Calculated properties

HSE06 hybrid DFT gives anti-B-sesquioxide-type Mg3N2 (C2/m) a calculated smallest direct gap of 2.668 eV. When Mg3N2 (Ia-3) is measured, the band gap is 2.8 eV. HLE16 gives Br6CdSbTl (P312) a calculated smallest direct gap of 3.341 eV. AM05 gives a (110)-oriented surface of chalcopyrite N2SnZn (I-42d) (slab thickness = 5.0 Å) a calculated smallest direct gap of 0.718 eV. r2SCAN meta-GGA gives O3SeSr (Pnma) a calculated smallest direct gap of 4.496 eV. HSE06 hybrid DFT gives a (100)-oriented surface of Cd4S5Zn (Imm2) (slab thickness = 4.0 Å) a calculated smallest direct gap of 3.230 eV. HSE06+D3 gives a 2D sheet of I2S2Zr (C2/m) (2-layer) a calculated smallest direct gap of 2.334 eV. HSE06 hybrid DFT gives a (100)-oriented surface of Ca4GeS5 (I4) (slab thickness = 13.3 Å) a calculated smallest direct gap of 3.111 eV. vdW-DF3-opt1 gives Pb4SSeTe2 (Cm) a calculated smallest direct gap of 0.472 eV.